DFT (LDA) gives the (11-20) surface of hexagonal MnNiGe (P63/mmc) (4.1 Å film) a work function of 4.60 eV. DFT-PBEsol gives the (11-20) surface of GaVC2 (P3m1) (8.4 Å film) a work function of 4.21 eV. DFT-r2SCAN gives the (010) surface plane of monoclinic Ti4CN3 (C2/m) (4.5 Å thick) a work function of 3.48 eV. DFT (LDA) predicts that the (001) surface plane of orthorhombic CoNi2Si6 (Immm) (11.3 Å thick) has a work function of 4.97 eV. DFT-PBEsol gives the (100) surface plane of orthorhombic RhGe (Pnma) (8.5 Å thick) a work function of 4.73 eV. WC predicts that the (110) surface of Ta2WRu (P4/mmm) (4.5 Å film) has a work function of 4.29 eV. DFT-PBE gives the (110) surface of ScHfCo2 (Fm-3m) (6.7 Å film) a work function of 3.99 eV. DFT-PBE gives the (110) surface of MgCuSn (F-43m) (8.8 Å film) a work function of 4.26 eV. DFT-PBE gives the (100) surface plane of monoclinic WAs2 (C2/m) (8.0 Å thick) a work function of 4.61 eV. DFT-PBE predicts that the (110) surface plane of cubic LiAg2Ga (Fm-3m) (8.8 Å thick) has a work function of 3.90 eV. DFT-PBEsol predicts that the (001) surface plane of orthorhombic CrB (4.3 Å thick) has a work function of 4.75 eV. Experiment gives CrB (Cmcm) a work function of 3.02 eV (extrapolated to 0 K from linear high-temperature dependence). revPBE predicts that the (100) surface plane of monoclinic TiWNi4 (C2/m) (3.9 Å thick) has a work function of 4.34 eV. DFT (LDA) gives the (001) surface of In (I4/mmm) (9.1 Å film) a work function of 4.20 eV. Measurements on In (I4/mmm) find a work function of 4.09 eV (polycrystal, photoelectric effect). DFT (LDA) predicts that the (001) surface plane of orthorhombic VSi2 (Fddd) (8.3 Å thick) has a work function of 4.43 eV. In experiments on VSi2 (P6222), the work function is 3.2 eV (298 K). DFT-PBE gives the (100) surface plane of orthorhombic Ru2NiAl3 (Cmmm) (4.1 Å thick) a work function of 4.84 eV. rev-vdW-DF2 predicts that a sheet of WMo3SeTe7 (Pm) (2 layers) has a work function of 4.42 eV. DFT (LDA) predicts that an atomically thin sheet of 3R-NbSe2 (R3m) (4-layer) (remark: doubtful: the result may have an error that comes from the set-up or the analysis) has a work function of 5.88 eV. In the lab, NbSe2 (P63/mmc) shows a work function of 5.9 eV. DFT-r2SCAN predicts that the (101) surface of TiV4Si3 (I4/mcm) (8.5 Å film) has a work function of 4.25 eV. DFT-PBE gives the (001) surface plane of orthorhombic Ta2TiGe2Si4 (C222) (13.4 Å thick) a work function of 4.20 eV. DFT (LDA) gives the (010) surface plane of monoclinic HfTiN2 (C2/m) (7.7 Å thick) a work function of 3.69 eV. DFT-PBEsol predicts that the (001) surface plane of rock-salt TiN (4.2 Å thick) has a work function of 2.68 eV. Measurements on TiN (Fm-3m) find a work function of 3.74 eV (approximate value). DFT (LDA) predicts that Bi substituting for Ti in a sheet of TiMoTe4 (25% Bi) has a work function of 5.10 eV. rev-vdW-DF2 gives the (11-20) surface of RuIr (R-3m) (5.4 Å film) a work function of 5.11 eV. DFT-r2SCAN gives the (11-20) surface plane of trigonal Ta2Nb2CN3 (P3m1) (4.5 Å thick) a work function of 4.11 eV.